Simulation summary

Crystal  Space group  System  Functional  Volume [Å³ per atom]  measured
rock-salt ZrN  Fm-3m  at 7.5 GPa  optB88-vdW  11.8  ZrN (Fm-3m) at ambient pressure: volume = 11.99 Å³/atom (diffraction)
Cs<sub>2</sub>AuSbCl<sub>6</sub>  #225  -  SCAN  30.2  -
ZnO  F-43m  -  revPBE  12.7  ZnO (P63mc): volume = 11.90 Å³/atom (298 K, diffraction)
B<sub>2</sub>NAs  #115  ε<sub>biax</sub> = -2% in the (001) plane  r²SCAN  9.3  -
zinc blende BeTe  -  uniaxial strain ε = -1% along [111]  GFN1-xTB (tight binding)  21.3  -
cubic Laves phase CaIr<sub>2</sub>  -  -  vdW-DF2  19.6  -
CuAu-ordered InGaP<sub>2</sub>  #115  ε<sub>biax</sub> = +2% in the (001) plane  LDA  22.8  -
Pd  -  -  SevenNet-l3i5 (machine-learned potential)  15.5  volume = 14.75 Å³/atom (diffraction)
KLiTe  #129  at 1 GPa  PET-OMat-S (machine-learned potential)  29.0  KLiTe (P4/nmm) at ambient pressure: volume = 30.12 Å³/atom (diffraction)
Ge<sub>3</sub>Si  #156  ε<sub>biax</sub> = -3% in the (0001) plane  PET-OMat-S+D3(BJ) (machine-learned potential)  21.1  -
cubic NbC  -  at 10 GPa  PBEsol  10.7  NbC (Fm-3m) at ambient pressure: volume = 11.16 Å³/atom (diffraction)
Sr<sub>3</sub>NBi  #221  -  PBEsol  27.8  -
Ge<sub>5</sub>Sn  #119  -  PBE  25.9  -
theta-TaN  -  -  PBE  10.9  volume = 10.78 Å³/atom (diffraction)
α-NiS  #194  -  PBE  13.5  volume = 13.71 Å³/atom (300 K, diffraction)
Ga<sub>2</sub>AlSb<sub>3</sub>  #119  -  PBEsol  28.8  -